Computed values

Crystal  Space group  Case  Theory  Remark  Result  observed
orthorhombic Zr2PbCaO6  No. 25  at 2.5 GPa  DFT (LDA)  -  calculated Eg^dir 3.063 eV  -
rhombohedral InAuTeSe  No. 160  -  LAK  doubtful: it includes the strain energy of another functional's geometry  formation energy -0.18 eV atom⁻¹  -
Ga2SeS  -  freestanding sheet, +1% biaxial strain in its plane  DFT-PBEsol  -  softest optical mode frequency at q = 0 (negative if unstable) 60.43 cm⁻¹  -
tetragonal RuZrSr2O6  No. 123  started as P4mm  DFT-r2SCAN  -  total magnetic moment per atom 0.21 μ_B/atom  -
Cu3Au-type InPt3  -  -  DFT-r2SCAN  -  V/N 16.2 Å^3/atom  volume = 15.86 Å³/atom (diffraction)
orthorhombic FeCo  No. 38  -  DFT-PBEsol  -  maximum distance from Co to its first-shell neighbors 2.435 Å  -
NaCoAs3O9  Cc  -  PBE+U  -  largest local magnetic moment (spin contribution) 2.750 μ_B  -
zinc blende GaSb  No. 216  +2% uniaxial strain along [111]  MACE-MPA-0 (machine-learned potential)  -  V/N 30.2 Å^3/atom  -
GeP  -  freestanding sheet, -2.4% biaxial strain in its plane  PW91  -  conduction band minimum below the vacuum level 3.73 eV  -
ZrMoC2  R-3m  -  PET-OMAD-S (machine-learned potential)  -  formation energy -0.49 eV atom⁻¹  -
orthorhombic Li2FBr  No. 59  -  DFT-PBE  -  calculated density 3.149 g/cm3; ⟨dNN⟩ 2.233 Å; unit cell dimension a 3.331 Å; b-axis length 5.157 Å; lattice constant c 6.925 Å; average distance from the Li site to its 7 nearest neighbors 2.507 Å  -
orthorhombic MoSnS4  No. 74  at 1.5 GPa  r2SCAN+rVV10  -  DOS within ~0.4 eV of EF 0.471 states/eV per atom  -
monoclinic ZrWS2Se2  No. 6  -  DFT-r2SCAN  doubtful: it includes the strain energy of another functional's geometry  formation energy -1.00 eV atom⁻¹  -
rhombohedral perovskite NbKO3  -  -  GW (G0W0@PBE)  -  calculated energy band gap 3.76 eV  -
orthorhombic MnK2PI  No. 46  spins alternating (110) planes  DFT-PBE  -  calculated density 2.886 g/cm3; ⟨dNN⟩ 2.890 Å  -
orthorhombic Ta2O5  No. 65  -  DFT-PBEsol  -  V/N 13.8 Å^3/atom  Ta2O5 (Pmmm): volume = 12.73 Å³/atom (diffraction)
PbBi2TiO6  R3  +2% biaxial strain in the (0001) plane  DFT-PBEsol  without LO-TO splitting  highest phonon wavenumber at q = 0 (without LO–TO splitting) 585 cm⁻¹  -
cubic InNa3F6  No. 225  -  DFT-PBEsol  -  unit cell dimension a 8.460 Å; calculated density 3.266 g/cm3; ⟨dNN⟩ 2.254 Å; min. In–1NN distance 2.054 Å; maximum distance from In to its first-shell neighbors 2.054 Å  -
rhombohedral Bi3SbTe6  No. 166  -  PBEsol+D3  doubtful: it includes the strain energy of another functional's geometry  formation energy -0.21 eV atom⁻¹  -
monoclinic NiRuGe2  No. 4  -  MACE-MPA-0 (machine-learned potential)  -  formation energy -0.27 eV atom⁻¹  -
AlBN2  Amm2  -  HSE06@PBE  -  calculated Eg^dir 4.545 eV  -
CsCl-type CuY  -  at 2 GPa  SevenNet-0 (machine-learned potential)  -  V/N 20.5 Å^3/atom  -
hexagonal AlInO2  No. 194  -  DFT-PBEsol  -  unit cell dimension a 2.898 Å; lattice constant c 12.87 Å; calculated density 6.165 g/cm3; ⟨dNN⟩ 2.011 Å  -
orthorhombic NbTaN2  No. 44  +2% uniaxial strain along [001]  DFT-PBE  -  unit cell dimension a 2.937 Å; b-axis length 5.761 Å; lattice constant c 5.216 Å; calculated density 11.36 g/cm3; ⟨dNN⟩ 2.233 Å; min. Nb–1NN distance 2.236 Å  -
tetragonal Al2PtCo  No. 123  on the lattice of CoNiAl2  BLYP  -  DOS within ~0.2 eV of EF 0.417 states/eV per atom; mean Fermi speed 5.284 10⁵ m/s; spin polarisation in the vicinity of the Fermi level 1.96 %; largest local magnetic moment (spin contribution) 0.613 μ_B  -
NiSb2Te4  -  freestanding sheet  DFT-PBE  -  WF 4.25 eV  -
trigonal Cd2PbSSe2  No. 164  -  PET-MAD-S 1.6 (machine-learned potential)  -  C44 30.15 GPa; ν_VRH 0.317; longitudinal acoustic velocity (polycrystalline average) 3.687 km s⁻¹; S-wave velocity of the polycrystalline material 1.908 km s⁻¹; θD from the mean sound velocity 220.5 K  -
cubic perovskite CrPbO3  -  on the lattice of PbTiO3  PBEsol+U  -  DOS within ~0.2 eV of EF 0.521 states/eV per atom; spin polarisation in the vicinity of the Fermi level 97.19 %; largest local magnetic moment (spin contribution) 2.579 μ_B  unstrained CrPbO3 (cubic perovskite, Pm-3m): ordered moment = 2.1 μB (for Cr)
monoclinic SnSiO4  No. 7  +2% biaxial strain in the (001) plane  TPSS  -  V/N 16.7 Å^3/atom  -
tetragonal Al3Ga2In2As7  No. 119  -  DFT-PBE  -  formation energy -0.39 eV atom⁻¹  -
tetragonal CrCaP  No. 109  -  DFT-PBE  -  V/N 20.5 Å^3/atom  -
delafossite CoPtO2  -  +1% uniaxial strain along [0001]  PET-OMat-S (machine-learned potential)  -  V/N 10.5 Å^3/atom  -